{"compound": "spinel Y2CdSe4", "method": "DFT (PBEsol)", "theoretical band gap [eV]": 0.49}
{"compound": "Pd3PtGe2Ga2", "space_group": "Pm", "system": "on the lattice of Pd3PtGe2Si2", "method": "RPBE", "theoretical band gap [eV]": 0.00}
{"compound": "thallium lead iodide (TlPbI3)", "space_group": "Cmcm", "method": "HSEsol", "theoretical band gap [eV]": 2.81, "experiment": "band gap 2.3 eV (indirect)"}
{"compound": "ordered HgS0.8Se0.2", "space_group": "I-4m2", "method": "DFT-LDA", "theoretical band gap [eV]": 0.00}
{"compound": "La11Ni4In9", "space_group": "Cmmm", "method": "DFT (PBEsol)", "theoretical band gap [eV]": 0.00}
{"compound": "ordered Hf0.5Zr0.5O2", "space_group": "Cmmm", "system": "+1.6% uniaxial strain along [001], other dimensions held", "method": "HSE06@PBE", "theoretical band gap [eV]": 5.62}
{"compound": "NbSeTe", "space_group": "P-6m2", "system": "+1.5% shear strain between [11-20] and [0001]", "method": "rev-vdW-DF2", "theoretical band gap [eV]": 0.00}
{"compound": "In8Te2Se5S", "system": "2D sheet", "method": "PBE+D3(BJ)", "theoretical band gap [eV]": 1.50}
{"compound": "ordered W0.5Mo0.5Se2", "space_group": "P-6m2", "system": "-1.6% biaxial strain in the (0001) plane", "method": "PBE0@PBE", "theoretical band gap [eV]": 1.90, "experiment": "W0.5Mo0.5Se2 (monolayer, P63/mmc): optical gap 1.57 eV (monolayer, 300 K, photoluminescence)"}
{"compound": "ordered Ge0.5Si0.5C", "space_group": "R3m", "system": "on the lattice of SnSiC2", "method": "BLYP", "theoretical band gap [eV]": 1.74}
{"compound": "CsSrCl3", "space_group": "Cm", "system": "+0.75% uniaxial strain along [100]", "method": "PBE0@PBE", "theoretical band gap [eV]": 7.18}
{"compound": "LiInTe2", "space_group": "R3m", "method": "r2SCAN meta-GGA", "theoretical band gap [eV]": 0.37, "experiment": "LiInTe2 (chalcopyrite, I-42d): band gap 1.46 eV"}
{"compound": "NbTaSc2O8", "space_group": "I-4", "system": "-3% biaxial strain in the (001) plane", "method": "PBE0", "theoretical band gap [eV]": 5.85}
{"compound": "WSTe", "space_group": "P-6m2", "system": "on the lattice of ReSTe", "method": "PBE+D3(BJ)", "remark": "doubtful: the gap is so narrow that the bands may be crossed or inverted", "theoretical band gap [eV]": 0.08}
{"compound": "InBAlAs3", "space_group": "Cm", "method": "HSE06@PBE", "theoretical band gap [eV]": 1.02}
{"compound": "Pb2SnTiO6", "space_group": "P4mm", "system": "+2.4% uniaxial strain along [110], other dimensions held", "method": "DFT (PBE)", "theoretical band gap [eV]": 1.94}
{"compound": "K5AgSe3", "space_group": "P-62m", "system": "+1.5% biaxial strain in the (0001) plane", "method": "HSE06@PBE", "theoretical band gap [eV]": 1.87}
{"compound": "In3AlAs4", "space_group": "R3m", "method": "TPSS", "theoretical band gap [eV]": 0.23}
{"compound": "BiCs2SbO4", "space_group": "C2", "method": "DFT (PBEsol)", "theoretical band gap [eV]": 2.06}
{"compound": "ordered Mg0.5Zn0.5Se", "space_group": "Cm", "system": "-0.8% biaxial strain in the (100) plane", "method": "DFT (PBEsol)", "theoretical band gap [eV]": 1.90}
{"compound": "HfTiO4", "space_group": "Pc", "method": "GW (G0W0@PBE)", "theoretical band gap [eV]": 4.77, "experiment": "HfTiO4 (orthorhombic, Pbcn): optical gap 3.42 eV (film, annealed, indirect allowed transition, XPS Hf:Ti 0.38:0.62, optical absorption)"}
{"compound": "Al2InP3", "space_group": "I-4m2", "method": "r2SCAN meta-GGA", "theoretical band gap [eV]": 1.88}
{"compound": "Cr2Nb2CN", "space_group": "P4mm", "system": "-2.25% biaxial strain in the (001) plane, other dimensions held", "method": "r2SCAN meta-GGA", "theoretical band gap [eV]": 0.00}
{"compound": "RhCa2O4", "space_group": "Cmce", "method": "optB88-vdW", "theoretical band gap [eV]": 0.00}